* vacancy-ordered double perovskite rubidium hexabromostannate(IV), biaxially strained by -1.5% in the (001) plane: GLLB-SC (remark: doubtful) orientationally averaged effective hole mass (harmonic average) 1.220 mₑ
* ordered Ga0.5Al0.5 (R-3m), (0001) in-plane biaxial strain of -3%, no out-of-plane cell relaxation: rSCAN N(E) within ~0.2 eV of E_F 0.355 states/eV per atom, average Fermi velocity 15.04 10⁵ m/s
* FePtCdPb (P4mm): DFT (PBEsol) E_f 0.27 eV/atom
* LaRh2InSb (I4mm): DFT-LDA N(E) within ~0.2 eV of E_F 0.715 states/eV per atom
* AlBN2 (Pmm2): SevenNet-l3i5 (machine-learned potential) (remark: doubtful: it includes the strain energy of another functional's geometry) E_f -0.84 eV/atom
* SiC (P3m1), +1.5% biaxial strain in the (10-10) plane: GFN1-xTB (tight binding) cell volume per atom 11.5 Å^3/atom; vs experiment: unstrained SiC (24-layer polytype, R3m): volume 10.37 Å³/atom (diffraction)
* Li2TaSbO6 (P4/m): MS2 orientationally averaged effective hole mass (harmonic average) 1.559 mₑ
* Al4TeSe2S, sheet, +6% biaxial strain in its plane: DFT-LDA calculated E_g^dir 1.477 eV
* sodium bismuth disulfide (R-3m), biaxially strained by -1% in the (0001) plane: DFT (PBE) perpendicular strain ε_⊥ along the (0001) normal 0.805 %
* BiNbS2Se2, two-dimensional (2D) nanosheet: DFT (PBE) calculated E_g^dir 0.478 eV
* InAl2P2N (P3m1): r2SCAN+D3(BJ)-ATM (remark: without LO-TO splitting) maximum zone-center phonon frequency (no LO-TO splitting) 548 cm⁻¹
* GaAl6N7 (R3m), +1.5% biaxial strain in the (0001) plane: DFT (PBEsol) perpendicular strain ε_⊥ along the (0001) normal -0.563 %
* Hg6Si2O7 (C2/m), +0.8% uniaxial strain along [100]: HSE06@PBE calculated E_g^dir 2.487 eV
* zirconium(IV) silicate (Cmmm): GW (G0W0@PBEsol) calculated electronic band gap 3.29 eV; vs experiment: ZrSiO4 (body-centred tetragonal, I41/amd): band gap 6.5 eV (approximate)
* HfTi2N3 (I4/mmm), +0.75% biaxial strain in the (001) plane: PET-MAD-S 1.6 (machine-learned potential) cell volume per atom 10.5 Å^3/atom
* Re2OsB2 (P4/mbm): SevenNet-0 (machine-learned potential) E_f -0.05 eV/atom
* Cu3Al5 (Pm), under uniaxial strain of +2% in the [100] direction: DFT (PBE) (remark: doubtful) energy difference ΔE with respect to the unstrained lattice 2.132 meV per atom
* rock salt barium monosulfide, same cell size and shape as BaSe: DFT (PBEsol) (remark: without LO-TO splitting) maximum zone-center phonon frequency (no LO-TO splitting) 111 cm⁻¹; vs experiment: unstrained BaS (Fm-3m): highest zone-centre phonon 150 cm⁻¹ (infrared reflection TO mode)
* Ge5C3 (Pmm2): DFT (PBEsol) cell volume per atom 14.1 Å^3/atom
* TaVO4 (P-421m): LAK magnetization M 0.33 μ_B/atom
* β-molybdenum digermanide, biaxially strained by +1% in the (001) plane: DFT (PBE) N(E) within ~0.2 eV of E_F 0.242 states/eV per atom, average Fermi velocity 3.755 10⁵ m/s, energy difference ΔE with respect to the unstrained lattice 3.283 meV per atom, mean biaxial stress (tension positive) 3.519 GPa
* ordered CdS0.75Se0.25 (P3m1): PBE+D3(BJ) E_f -0.69 eV/atom
* GeSb2O6 (P-31m): r2SCAN meta-GGA cell volume per atom 13.1 Å^3/atom
* Sc2YInN4 (Pmm2): DFT (PBEsol) softest optical mode frequency at q = 0 (negative if unstable) 103.2 cm⁻¹